DFT results

MgHfSb [I4/mmm]; r2SCAN meta-GGA; atomic volume: 23 Å³/atom
Pt2TeCl2 [Ibam]; DFT (PBE); atomic volume: 29 Å³/atom
AgHg2Te2I [Cm]; r2SCAN meta-GGA; atomic volume: 36 Å³/atom
IrO2F [C2/c]; r2SCAN meta-GGA; atomic volume: 11 Å³/atom
LiCo2O4H [P-3m1]; r2SCAN meta-GGA; atomic volume: 8 Å³/atom
GaBO2Te [C2]; r2SCAN meta-GGA; atomic volume: 20 Å³/atom
Cs2BaO2 [Pbcn]; r2SCAN+rVV10; atomic volume: 28 Å³/atom
BiMgO(BO3) [Pbcn]; r2SCAN+rVV10; atomic volume: 13 Å³/atom
BaC8 [P6/mmm]; r2SCAN meta-GGA; atomic volume: 12 Å³/atom
tellurium(IV) oxide [Pna2_1]; r2SCAN+rVV10; atomic volume: 15 Å³/atom [measured: TeO2 (P41212): volume 14.70 Å³/atom (diffraction)]
Li5Hg2Bi5 [P4mm]; DFT (PBE); atomic volume: 24 Å³/atom
GaSiP3 [Pnma]; r2SCAN meta-GGA; atomic volume: 20 Å³/atom
PbBi2CdO6 [R-3]; vdW-DF3-opt2; atomic volume: 16 Å³/atom
KNa(N3)2 [P4/mcc]; r2SCAN meta-GGA; atomic volume: 14 Å³/atom
CdAlCl4 [P-3]; HSE06+D3; atomic volume: 27 Å³/atom
lithium hydrogen difluoride [R-3m]; vdW-DF-cx; atomic volume: 9 Å³/atom
MAX-phase Ta2GaC; r2SCAN meta-GGA; atomic volume: 14 Å³/atom
Ta6AuGa [Pm-3]; DFT (PBEsol); atomic volume: 17 Å³/atom
AlNbV2O9 [C2/m]; r2SCAN meta-GGA; atomic volume: 12 Å³/atom
LiBa2AgAs2 [P-6m2]; DFT (PBE); atomic volume: 28 Å³/atom
Ba3Tm2UO9 [C2/c]; r2SCAN meta-GGA; atomic volume: 16 Å³/atom
CaCo2B2 [Fddd]; r2SCAN meta-GGA; atomic volume: 12 Å³/atom
CaRhSi [Pnma]; r2SCAN meta-GGA; atomic volume: 18 Å³/atom
TaCdPbSb [P4/nmm]; r2SCAN meta-GGA; atomic volume: 24 Å³/atom
ScCu2Ga3 [P6/mmm]; r2SCAN meta-GGA; atomic volume: 15 Å³/atom
lanarkite-type lead oxymolybdate; r2SCAN meta-GGA; atomic volume: 17 Å³/atom [measured: volume 17.19 Å³/atom (293 K, diffraction)]
PbCdI4 [P2/m]; vdW-DF-cx; atomic volume: 38 Å³/atom
barium silicide [R-3m]; r2SCAN meta-GGA; atomic volume: 27 Å³/atom [measured: BaSi2 (P-3m1): volume 25.20 Å³/atom (diffraction)]
Pd6In2B [Fm-3m]; r2SCAN meta-GGA; atomic volume: 15 Å³/atom
MgTiIr2 [Fm-3m]; DFT-LDA; atomic volume: 14 Å³/atom
LuPt2Zn3 [P6/mmm]; r2SCAN meta-GGA; atomic volume: 17 Å³/atom
MgCd3F6 [R32]; r2SCAN+rVV10; atomic volume: 16 Å³/atom